DFT results

Formula	Symmetry	System	Theory	Remark	net magnetic moment μ [μB per atom]	lab value
Cr5Tl2Sn	F222	-	PBE	-	0.00	-
Fe<sub>2</sub>Ni	Cmcm	-	PBE	-	1.90	-
hexagonal Gd<sub>2</sub>O<sub>3</sub>	-	-	WC	-	2.80	-
FeNi	Pm-3m	-	PBEsol	-	1.75	Fe0.5Ni0.5 (alloy, Fm-3m): saturation moment per atom 1.69 μB (experimental value quoted from Swartzendruber et al.)
Co<sub>2</sub>AgAl	P-6m2	-	LDA	-	0.42	-
thortveitite-type Mn2P2O7	C2/m	-0.5% biaxial strain in the (100) plane	AM05	-	0.91	-
MnFe<sub>2</sub>Co	C2/m	uniaxially strained by -3.6% along [100], zero transverse strain	LDA	-	2.09	-
KFeSe2	C2/c	-1% biaxial strain in the (001) plane	r2SCAN	-	0.00	-
Sr<sub>3</sub>YNiO<sub>6</sub>	R-3c	-	PBE+U	-	0.09	-
W<sub>4</sub>VN<sub>5</sub>	I4/m	P = 4.5 GPa	BLYP	doubtful	0.22	-
Fe<sub>3</sub>Pb<sub>2</sub>	R-3m	-	LDA (VWN)	-	1.25	-
VO<sub>2</sub>	Fm-3m	P = 6 GPa	PBEsol	-	0.33	-
FePtNi<sub>2</sub>	Pmmm	+1.6% (001) biaxial strain, out-of-plane dimension fixed	WC	-	1.10	-
Fe<sub>3</sub>Ni<sub>2</sub>	C2/m	uniaxial strain ε = -2.25% along [001]	WC	-	1.68	unstrained Fe0.6Ni0.4 (alloy, Fm-3m): saturation moment per atom 1.78 μB (magnetisation)
VSn<sub>2</sub>	P6<sub>4</sub>22	-	PBE	-	0.21	-
KFe2Sb2	I4/mmm	on the lattice of KFe2As2	PBEsol	-	0.56	-